Computed values

* ScRbF₄ (space group P4/mmm, no. 123): r2SCAN+rVV10 conduction-band effective mass 1.71 m₀
* Ga₂IrPa (space group Cmcm, no. 63): r²SCAN crystal density 12.93 g/cm^3, signed distance to the hull of all other phases (positive above) 56 meV per atom, energy of cohesion 5.50 eV atom⁻¹, N(EF) 0.29 per eV per atom
* LiPF6 (space group R-3): r2SCAN+rVV10 static k value 5
* Nb₅Se₄ (space group I4/m, no. 87): r²SCAN solar absorptance of a flat surface 44 %, visible light transmission (VLT) at 200 nm film thickness 0.0 %
* Hg₂O (space group P3₁21, no. 152): r2SCAN+rVV10 magnetic moment per atom 0.0 μB per atom
* Ga₂InLuO₆ (space group Cm, no. 8): r²SCAN magnetic moment per atom 0.0 μB per atom
* NaCs₂PS₄ (space group C2, no. 5): r2SCAN+rVV10 magnetic moment per atom 0.0 μB per atom
* Ta₂O₅ (space group I4₁/amd, no. 141): r²SCAN ΔEf -3.1 eV atom⁻¹ [lab value: Ta2O5 (β): formation enthalpy -489 kcal/mol (powder, 298.15 K, combustion bomb calorimetry)]
* cristobalite-like GeSe₂ (space group I4̄2d, no. 122): r2SCAN+rVV10 ΔEf -0.3 eV atom⁻¹ [lab value: GeSe2 (phase not stated): formation enthalpy -93.2 kJ/mol (298.15 K)]
* Ca₄Si₃O₁₁H₂ (space group Ama2, no. 40): r²SCAN dh 1.4 pC/N, lowest eigenvalue of the piezoelectric strain tensor d_3jk (field along polar axis 3) -1.6 pC/N, largest shear component of the piezoelectric tensor dij 5.4 pC/N, max. thickness-shear k² 2.4 %
* Cu₂MgSc (space group Fm3̄m, no. 225): PBEsol magnetic moment per atom 0.0 μB per atom
* beta-TeI (space group C2/m): optB86b-vdW cell volume per atom 38 A^3/atom [lab value: volume 37.97 Å³/atom (diffraction)]